Computed values

crystal & symmetry & case & theory & remark & result & measured \\
\hline
pyrite iron disulfide & - & - & rVV10 & - & total magnetic moment per atom 0.0 Bohr magnetons per atom & - \\
CsErZnSe3 & No. 63 & on the r2SCAN+rVV10 structure & G0W0@PBE & 4f levels left out & computed E_g 3.6 eV & optical gap = 2.56 eV (for the face normal to the 10.9 Å axis, at an unstated temperature, by optical absorption, on a single crystal) \\
D024 HfPd3 & - & - & r²SCAN & - & enthalpy of formation -0.9 eV/atom & formation enthalpy = -354 kJ/mol, or -0.917 eV per atom \\
Ru3Sn7 & No. 229 & - & LAK & - & V/N 22 Å3/atom & volume = 20.46 Å³/atom (293 K, diffraction) \\
lawrencite (FeCl2) & R-3m & - & HSE06 & - & spin moment per Fe atom 3.62 Bohr magnetons & ordered moment = 4.4 μB (hexagonal, for Fe, neutron diffraction) \\
brucite (magnesium hydroxide) & - & - & PET-OMAD, harmonic, on a structure that the potential relaxed and DFT didn't & without LO-TO splitting & highest phonon wavenumber at q = 0 (without LO–TO splitting) 3695 cm-1 & highest zone-centre phonon = 3696 cm⁻¹ (brucite, powder, FTIR) \\
BaPd(IO3)4 & P1 & - & revPBE & it relaxed far from the starting structure & V/N 20 Å3/atom & volume = 16.60 Å³/atom (293 K, diffraction) \\
ZnMn2O4 & I41/amd & - & revPBE & - & V/N 11 Å3/atom & volume = 10.80 Å³/atom (diffraction) \\
vacancy-ordered double perovskite cesium tellurium bromide & - & - & HSE06 & - & lattice constant a 11.222 Å & a = 10.873 Å (diffraction) \\
zinc-blende GaN & F-43m & - & OFR2 & - & ω_TO(Γ) 541 cm-1 & zone-centre TO phonon = 553 cm⁻¹ (3C, zero-pressure value of linear fit, Raman under pressure) \\
kamiokite (Fe2Mo3O8) & - & - & BEEF-vdW & - & spin moment per Fe atom 3.41 Bohr magnetons; spin moment per Mo atom 0.08 Bohr magnetons & ordered moment = 4.61 μB (hexagonal polar, for Fe, 1.7 K, neutron powder diffraction) \\
B1 barium selenide & - & on the r2SCAN+rVV10 structure & B3LYP & - & computed E_g 3.3 eV & band gap = 3.6 eV \\
rock-salt lead telluride & - & - & revPBE+D3 & without LO-TO splitting & highest phonon wavenumber at q = 0 (without LO–TO splitting) 54 cm-1 & highest zone-centre phonon = 31.46 cm⁻¹ (rocksalt, 296 K, inelastic neutron scattering) \\
CdI2-type manganese(II) iodide & - & - & optB86b-vdW & - & enthalpy of formation -0.4 eV/atom & formation enthalpy = -59.3 kcal/mol (298 K) \\
CaSnSiO5 & No. 15 & - & r2SCANh & - & static dielectric constant ε_0 17 & static permittivity = 11.4 (polycrystal, microwave dielectric measurement) \\
alpha-calcium tetraborate & - & - & LAK & - & lattice constant a 7.812 Å; lattice constant b 9.906 Å; unit-cell parameter c 14.439 Å; lattice angle β 121.40 deg & - \\
cubic perovskite calcium zirconate & - & - & r2SCAN0 & - & computed E_g 6.1 eV & - \\
LuCoC2 & Amm2 & - & optB86b-vdW & - & lattice constant a 3.410 Å; lattice constant b 4.460 Å; unit-cell parameter c 5.921 Å & a = 3.421, b = 4.488, c = 5.989 Å (295 K, powder X-ray diffraction, on the paper's own axes) \\
cesium silver bismuth bromide & No. 225 & - & B3LYP & - & V/N 39 Å3/atom & - \\
hcp technetium & - & - & r²SCAN & - & unit-cell parameter c 4.383 Å & a = 2.738, c = 4.394 Å (hP2, 298 K) \\
dicalcium cuprate & No. 71 & - & HSE06+D3 & - & bulk modulus K 133 GPa & - \\
NbF5 & C2/m & - & revPBE+D3 & - & enthalpy of formation -2.9 eV/atom & formation enthalpy = -1814 kJ/mol (at 298 K, by fluorine combustion calorimetry) \\
Yb & Fm-3m & - & r²SCAN & - & v_L 2.10 km s⁻¹; S-wave velocity V_S 1.18 km s⁻¹; Θ_D 106 K & Yb (fcc, Fm-3m): longitudinal speed of sound = 1820 m/s; Yb (phase not stated): Debye temperature = 120 K (low temperature limit) \\
Zr2Ag & No. 139 & - & vdW-DF3-opt2 & - & enthalpy of formation -0.1 eV/atom & - \\
LuAg2 & No. 139 & - & r²SCAN & - & V/N 20 Å3/atom & - \\
potassium hexaboride & No. 221 & - & BEEF-vdW & - & enthalpy of formation 0.0 eV/atom & - \\
chalcostibite copper antimony disulfide & No. 62 & - & PBE & - & static dielectric constant ε_0 27 & static permittivity = 100 (295 K, at 10 GHz, along chain axis) \\
LiCa3OsO6 & No. 167 & - & optB86b-vdW & - & v_L 6.04 km s⁻¹; S-wave velocity V_S 3.40 km s⁻¹; Θ_D 491 K & - \\
Heusler Ru2MnGa & Fm-3m & - & optB88-vdW & - & V/N 13 Å3/atom & - \\
diopside (calcium magnesium metasilicate) & No. 15 & - & MS2 & - & elastic stiffness coefficient c33 274 GPa; elastic stiffness coefficient c44 80.8 GPa; elastic stiffness coefficient c66 75.3 GPa & - \\
tetragonal BaO2 & I4/mmm & - & r2SCAN+D3 & - & enthalpy of formation -2.1 eV/atom & formation enthalpy = -634.3 kJ/mol (single crystal, 298 K) \\
spinel trinickel tetrasulfide & - & - & AM05 & - & spin moment per Ni atom 0.00 Bohr magnetons & - \\